Simulation summary

Crystal; Space group; System; Theory; Remark; Result; experiment
TaSbO5; I4mm; -; HSE06; -; calculated smallest direct gap 3.627 eV; -
monoclinic Pb2O3; P2_1/c; -; PBE; -; energy of formation -0.96 eV per atom; formation enthalpy = -491.7 kJ/mol (298 K)
YAlO3; R3m; -; PBEsol; -; bulk modulus 182 GPa; YAlO3 (Pnma): bulk modulus = 192 GPa (isothermal equation of state from diffraction to 8.8 GPa)
monoclinic Ga2AlBAs4; Pm; at 6 GPa; PBE; -; "longest distance from B to its first shell of neighbours 2.186 Å; change in volume -6.732 %"; -
trigonal TiNb4VN6; P3m1; -; PBE; -; density of states within about 0.4 eV of the Fermi level 0.539 states/eV per atom; -
TaMoSe4; -; ultrathin sheet, +3% in-plane uniaxial strain perpendicular to the shortest lattice vector, other dimensions fixed; PBE; -; "mean distance to the nearest neighbour 2.579 Å; height between the outermost atoms 3.320 Å; shortest distance from Se to its first shell of neighbours 2.566 Å; longest distance from Se to its first shell of neighbours 2.625 Å"; -
CoBi2Te4; -; ultrathin sheet; LDA (VWN); -; calculated band gap 0.00 eV; -
trigonal WMoN2; P3m1; -; RPBE; -; density of states within about 0.2 eV of the Fermi level 0.669 states/eV per atom; -
tetragonal Mg4ZnO5; I4/m; -; PBE+D3(BJ); -; mean electron mass 0.31 electron masses; -
chalcopyrite MgSiP2; -; +1.6% strain applied along the [001] axis; PBE; -; "hole mass (harmonic mean over directions) 0.345 m_e; energy relative to the unstrained cell 0.630 meV/atom; uniaxial stress, positive in tension 0.643 GPa"; -
HfZrN2I2; -; ultrathin sheet; LDA; doubtful; electron affinity 4.41 eV; -
orthorhombic RuGeO4; Cmmm; -; LAK; -; density of states within about 0.2 eV of the Fermi level 0.438 states/eV per atom; -